Simulation summary

| Crystal | Symmetry | System | Theory | Remark | Result | experiment |
|---|---|---|---|---|---|---|
| MoCrB4 | P6/mmm | +2.25% uniaxial strain along [1-100], other dimensions held | PBE | - | magnetic moment per atom 0.00 μ_B/atom | - |
| AlC₄Hf₆Si | P6̄m2, no. 187 | - | LDA | - | calculated VBM–CBM gap 0.00 eV | - |
| W2MoS3Se3 | - | sheet, +3.6% uniaxial strain in its plane, at right angles to a shortest lattice vector | BLYP | - | calculated VBM–CBM gap 1.36 eV | - |
| Ge₂Ta | I4/mmm, no. 139 | - | PET-OMat-S (machine-learned potential) | - | average volume per atom 16.5 A^3/atom | Ge2Ta (P6222): volume = 15.79 Å³/atom (diffraction) |
| Ag | Im3̄m, no. 229 | - | PW91 | doubtful | DOS within ~0.2 eV of EF 0.278 states/eV per atom | - |
| Hf₂O₅Sr₂Te | I422, no. 97 | at 2 GPa | PET-MAD-S 1.6 (machine-learned potential) | - | average volume per atom 16.3 A^3/atom | - |
| VTe2 | - | sheet, +2.25% uniaxial strain in its plane, at right angles to a shortest lattice vector | PBE | - | WF 4.61 eV | - |
| AlIn₃ | P4/mmm, no. 123 | - | r²SCAN | - | DOS within ~0.2 eV of EF 0.463 states/eV per atom; average electron speed at the Fermi level 10.14 10⁵ m/s | - |
| AlB2N3 | Fmm2 | - | r²SCAN+rVV10 | - | a 6.349 Å; lattice parameter b 8.124 Å; length of lattice vector c 4.668 Å; ρ_calc 2.500 g cm⁻³; average nearest-neighbor distance ⟨dNN⟩ 1.512 Å | - |
| TaPtS2Se2 | P-3m1 | - | PBE | doubtful: it includes the strain energy of another functional's geometry | heat of formation -0.58 eV per atom | - |
| LaNi2P2 | I4/mmm | - | PBE | - | DOS within ~0.2 eV of EF 0.365 states/eV per atom | - |
| Hf₂S₂Se₄Ta | - | sheet, -0.75% biaxial strain in its plane | PET-MAD-S 1.6 (machine-learned potential) | - | energy difference ΔE with respect to the unstrained lattice 1.226 meV per atom; avg. in-plane σ2D (tension > 0) -0.692 N/m | - |
| BInN₂ | P6̄m2, no. 187 | - | rev-vdW-DF2 | - | lowest optical-branch frequency at the BZ center (negative for an imaginary mode) -279.6 cm⁻¹ | - |
| MoS₄W | P6̄m2, no. 187 | +2.4% biaxial strain in the (0001) plane | MACE-MPA-0+D3(BJ) (machine-learned potential) | - | average volume per atom 18.5 A^3/atom | - |
| GaAlNP | Pmm2 | - | PBE+D3(BJ) | - | average volume per atom 15.1 A^3/atom | - |
| CdO₃Zn₂ | Cm, no. 8 | +3% uniaxial strain along [100], other dimensions held | PBE+D3 | - | calculated Eg (direct) 0.320 eV | - |
| N₂TaZr | P6̄, no. 174 | - | MACE-MPA-0 (machine-learned potential) | without LO-TO splitting | maximum zone-center phonon frequency (no LO-TO splitting) 527 cm⁻¹ | - |
| Ni2GeSi | P21/m | -2% uniaxial strain along [010] | PBE | - | DOS within ~0.2 eV of EF 0.328 states/eV per atom; energy difference ΔE with respect to the unstrained lattice 1.722 meV per atom; stress along the uniaxial loading direction (positive for tension) -1.682 GPa | - |
| B₂NP | Cmm2, no. 35 | - | PBE+D3(BJ) | - | heat of formation -0.23 eV per atom | - |
| NiPt | R3̄m, no. 166 | - | PBE | - | average volume per atom 13.6 A^3/atom | - |
| CoFe | Cmmm, no. 65 | - | PBE | doubtful: it includes the strain energy of another functional's geometry | relative total energy (I41/amd phase taken as zero) -65.48 meV per atom | - |
| Mg₂O₃Zn | P3̄m1, no. 164 | +1% biaxial strain in the (0001) plane | LDA | - | average volume per atom 9.3 A^3/atom | - |
| Br₂Ca₄NSb | I4̄m2, no. 119 | at 4 GPa | revPBE+D3(BJ) | - | me* 0.37 m_0 | - |
| 4H-SiC | P63mc | +1.2% biaxial strain in the (0001) plane | r²SCAN | - | energy difference ΔE with respect to the unstrained lattice 5.579 meV per atom; mean in-plane stress σ∥ (positive = tensile) 7.080 GPa | - |
| C₂MoSi | P3m1, no. 156 | - | RPBE | doubtful: it includes the strain energy of another functional's geometry | heat of formation 0.21 eV per atom | - |
| TiNbCu2 | P4mm | - | SevenNet-0 (machine-learned potential) | - | lowest optical-branch frequency at the BZ center (negative for an imaginary mode) 135.1 cm⁻¹ | - |
| Ga2AlPAs2 | I-4m2 | +0.75% uniaxial strain along [100] | PBEsol | - | average volume per atom 22.0 A^3/atom | - |
| Fe₂O₃ | R3̄c, no. 167 | - | PBEsol | - | average volume per atom 8.6 A^3/atom | volume = 10.06 Å³/atom (diffraction) |
| SrPbSn2O6 | Amm2 | - | MACE-MPA-0 (machine-learned potential) | - | average volume per atom 14.1 A^3/atom | - |
| CoRb₃Si₄ | Pmmn, no. 59 | - | PBE | - | average volume per atom 31.3 A^3/atom | - |
| AlBN₂ | P4̄m2, no. 115 | +1% biaxial strain in the (110) plane | r²SCAN+D3(BJ) | - | directionally averaged hole effective mass (harmonic mean) 0.702 m_0; energy difference ΔE with respect to the unstrained lattice 2.038 meV per atom; mean in-plane stress σ∥ (positive = tensile) 4.612 GPa | - |
| Sc2InGa2N5 | R3m | - | r²SCAN | - | a 3.153 Å; length of lattice vector c 37.92 Å; ρ_calc 6.319 g cm⁻³; average nearest-neighbor distance ⟨dNN⟩ 2.197 Å | - |